Calculations on Sn4S2SeTe in Pmmm (on the lattice of Pb4S2SeTe) with PBEsol yield a theoretical band gap of 0.00 eV.
Calculations on LiCaAgAl in F-43m with PBEsol yield a lowest optical phonon at the zone centre (negative if imaginary) of 111.8 cm⁻¹.
Calculations on hexagonal TaWCo₆ intermetallic in P6̄m2, hexagonal (biaxial ε∥ = +1.5%, (0001) plane) with PBE yield a volume of 12.0 Å³/atom.
Calculations on CoNi3V8 in Pm-3m with PBE yield a magnetic moment of 0.10 μB/atom.
Calculations on PbZrO3 in I4/m with PBEsol+U yield a hole mass (harmonic mean over directions) of 1.157 m_e.
Calculations on rhombohedral ScSbSe₂Te in R3m, rhombohedral with LDA (VWN) yield a theoretical smallest direct gap of 1.135 eV.
With PBEsol, we obtain for tetragonal AgCuZn₂ intermetallic in P4/mmm, tetragonal (uniaxially strained by +1.5% along [110]) a density of states within about 0.2 eV of the Fermi level of 0.241 states/eV per atom, a mean Fermi velocity of 12.30 10⁵ m/s, an energy relative to the unstrained cell of 0.827 meV/atom and a uniaxial stress, positive in tension of 1.397 GPa.
With PBE, we obtain for tetragonal ordered MgSe₀.₅S₀.₅ in P4/mmm, tetragonal a volume of 19.4 Å³/atom.
Calculations on cubic CrS₂ (chromium sulfide) in Fd3̄m, cubic (FM state) with LDA yield a density of states within about 0.4 eV of the Fermi level of 0.675 states/eV per atom, a spin polarisation near the Fermi level of 77.27 % and a largest spin moment on one atom of 2.441 μB.
With PBEsol, we obtain for rhombohedral CrFeO₃ (chromium iron oxide) in R32, rhombohedral a largest spin moment on one atom of 3.632 μB.
With revPBE, we obtain for LaBiAl2O6 in R32 a volume of 11.4 Å³/atom.
Calculations on trigonal NbMo₂S₃Se₃ in P3m1, trigonal with LDA (remark: doubtful: it includes the strain energy of another functional's geometry) yield a formation energy of -0.97 eV/atom.
Calculations on 1T-NbSe₂ in P3̄m1, trigonal (biaxial ε∥ = -3%, (0001) plane) with rev-vdW-DF2 yield a volume of 21.1 Å³/atom. When unstrained NbSe2 (P-6m2) is measured, the volume is 22.24 Å³/atom (diffraction).
Calculations on monoclinic Mg₆STe₅ in Cm, monoclinic with PET-OMat-S (machine-learned potential) yield a volume of 32.3 Å³/atom.
With LDA (VWN), we obtain for cubic MnAl₃ intermetallic in Pm3̄m, cubic a density of states within about 0.2 eV of the Fermi level of 0.574 states/eV per atom, a mean Fermi velocity of 4.035 10⁵ m/s, a spin polarisation near the Fermi level of -39.40 % and a largest spin moment on one atom of 1.919 μB.
Calculations on orthorhombic Na₅LiS₆ (sodium lithium sulfide) in Amm2, orthorhombic (-2.25% (001) biaxial strain, out-of-plane dimension fixed) with r2SCAN yield a hole mass (harmonic mean over directions) of 0.907 m_e, an energy relative to the unstrained cell of 5.272 meV/atom and a mean in-plane stress, positive in tension of -1.852 GPa.
Calculations on TiSi5N8 in F-43m with GFN1-xTB (tight binding) yield a shear modulus (Hill average) of 135.7 GPa, a Young's modulus (Hill average) of 336.4 GPa, an elastic constant C11 of 378.8 GPa, an elastic constant C12 of 134.0 GPa and an elastic constant C44 of 145.3 GPa.
Calculations on cubic LuMg₂ intermetallic in Fd3̄m, cubic with MACE-MPA-0 (machine-learned potential) (remark: without LO-TO splitting) yield a highest zone-center phonon of 304 cm-1.
With PBE, we obtain for rhombohedral FeAg intermetallic in R3̄m, rhombohedral a formation energy of 0.40 eV/atom.
With TPSS, we obtain for hexagonal SnTiO₂ (tin titanium oxide) in P6̄, hexagonal a density of states within about 0.4 eV of the Fermi level of 0.468 states/eV per atom.
With HSE03, we obtain for tetragonal Mn₃BN₃ in P4/mmm, tetragonal a magnetic moment of 1.70 μB/atom.
With MACE-MPA-0 (machine-learned potential), we obtain for cubic AlAs a transverse speed of sound in a polycrystal of 3.123 km/s and an elastic Debye temperature of 364.1 K. Experiment gives it a Debye temperature of 417 K (cubic, 300 K).
Calculations on rhombohedral ordered Sc₀.₇₅Ga₀.₂₅N in R3̄m, rhombohedral (fixed Sc₃InN₄ cell) with PBE yield a theoretical smallest direct gap of 1.585 eV.
Calculations on monoclinic FeNiP₂Br₂ in Pm, monoclinic with PBEsol yield a density of states within about 0.2 eV of the Fermi level of 0.527 states/eV per atom.
Calculations on cubic Ba₂TiSnO₆ (barium titanium tin oxide) in Fm3̄m, cubic (biaxial ε∥ = -0.8%, (001) plane) with rigid-ion Morse (force field) yield a volume of 13.3 Å³/atom.
Calculations on WC-type NbN with LDA yield a volume of 10.7 Å³/atom. In experiments on NbN (P-6m2), the volume is 10.44 Å³/atom (diffraction).
Calculations on rhombohedral ZrSi₄C₃Ge₂ in R3m, rhombohedral with rev-vdW-DF2 yield a density of 4.429 g/cm³, a mean distance to the nearest neighbour of 2.108 Å, a lattice constant a of 3.072 Å, a lattice constant c of 52.97 Å and a mean distance from the Zr site to its first shell of neighbours of 2.203 Å.
With PET-OMat-S (machine-learned potential), we obtain for trigonal CoAuCu₂Sn₄ intermetallic in P3m1, trigonal (uniaxially strained by -1% along [112̄0]) a volume of 19.6 Å³/atom.
With PBE+rVV10L, we obtain for SnGe in Imm2 a density of states within about 0.2 eV of the Fermi level of 0.062 states/eV per atom.
With PBEsol, we obtain for hexagonal AgSi₃ (silver silicide) in P6₃/mmc, hexagonal a density of 5.098 g/cm³, a mean distance to the nearest neighbour of 2.711 Å, a lattice constant a of 5.578 Å, a lattice constant c of 4.644 Å and a mean distance from the Si site to its 12 nearest neighbours of 2.802 Å.
Calculations on tetragonal Pb₅SSeTe₃ in I4mm, tetragonal with LDA yield a hole mass (harmonic mean over directions) of 0.102 m_e.
With PBEsol, we obtain for tetragonal Pb₂HfSnO₆ (lead hafnium tin oxide) in P4/mmm, tetragonal (under an applied pressure of 5 GPa) a volume of 13.3 Å³/atom.